## ordered Mg<sub>0.5</sub>Hg<sub>0.5</sub>Se<sub>0.5</sub>S<sub>0.5</sub> (space group R3m)
self-consistent phonons (a learned potential corrected by r2SCAN+rVV10, on DFT's structure as the potential relaxed it when warm) results
temperature from which it is stable by SCPH in a potential corrected to r2SCAN: 0.0 K
anharmonicity σ, without zero-point motion, at 300 K by SCPH in a potential corrected to r2SCAN: 0.32
static frequency of the softest mode that doubles the cell at 300 K by SCPH in a potential corrected to r2SCAN: 13 cm⁻¹
static frequency of the lowest optical mode at Γ at 300 K by SCPH in a potential corrected to r2SCAN: 39 cm⁻¹
static frequency of the lowest optical mode at Γ, if it's polar, at 300 K by SCPH in a potential corrected to r2SCAN: 39 cm⁻¹
lowest static frequency in the superlattice at 300 K by SCPH in a potential corrected to r2SCAN: 13 cm⁻¹

## MnAlSi (space group I4mm)
r2SCAN results
electronic permittivity by r2SCAN: 18.95

## MnCo<sub>2</sub> (space group I4/mmm)
phonons alone in PBEsol, with the spins held in order, at 300 K results
phonon-limited resistivity at 300 K: 16.48 μΩ cm
phonon-limited mean free path of electrons at 300 K: 5.8 nm

## Pb<sub>2</sub>SiS<sub>4</sub> (space group Fddd)
r2SCAN+rVV10 results
volume: 26 Å³ per atom
observed: Pb2SiS4 (P21/c): volume = 24.43 Å³/atom (diffraction)

## RbTe<sub>2</sub>O<sub>6</sub> (space group R-3m)
r2SCAN results
volume: 15 Å³ per atom

## K<sub>2</sub>PrSbS<sub>4</sub> (space group P2<sub>1</sub>)
HSE06 results
remark: 4f levels left out
computed least direct gap: 2.42 eV
computed band gap with spin-orbit coupling: 1.80 eV

## Mn<sub>2</sub>Si<sub>3</sub> (space group P-4c2)
r2SCAN results
shear modulus: 91 GPa
Young's modulus: 230 GPa

## Ga<sub>8</sub>Sn<sub>2</sub>O<sub>15</sub> (space group C2/c), wavelength: 633, thickness: 10
r2SCAN, for the best-conducting or the mean polarisation results
energy of the lowest plasmon for the best-conducting or the mean polarisation: 1.12 eV

## Li<sub>3</sub>Pt<sub>4</sub>Ge (space group Im-3m)
r2SCAN results
volume: 13 Å³ per atom

## ZnBe<sub>4</sub>Te<sub>4</sub>S (space group R3m)
HSE06 results
computed band gap: 2.4 eV

## MnTiO<sub>3</sub>-II
r2SCAN+U results
bulk modulus: 171 GPa
observed: bulk modulus = 158 GPa (LiNbO3 structure (MnTiO3-II), single crystal, isothermal, K' assumed 4, diamond anvil cell XRD)

## Cu3VO4 (space group C2)
r2SCAN+U results
net moment: 0.0 μB per atom

## TiRuO<sub>4</sub> (space group P2<sub>1</sub>/c)
r2SCAN results
net moment: 0.0 μB per atom

## AuGaI4 (space group I-4)
r2SCAN results
energy of formation: -0.4 eV per atom

## Ag<sub>2</sub>ZnSiTe<sub>4</sub> (space group I-42m), temperature: 600, bands: hse06, carriers: electrons, doping: 19
r2SCAN's bands fitted to HSE06's (with spin-orbit coupling) results
band gap of the bands used, in HSE06 with spin-orbit coupling: 0.75 eV

## MnFeNi2B4 (space group Imm2)
r2SCAN results
net moment: 0.0 μB per atom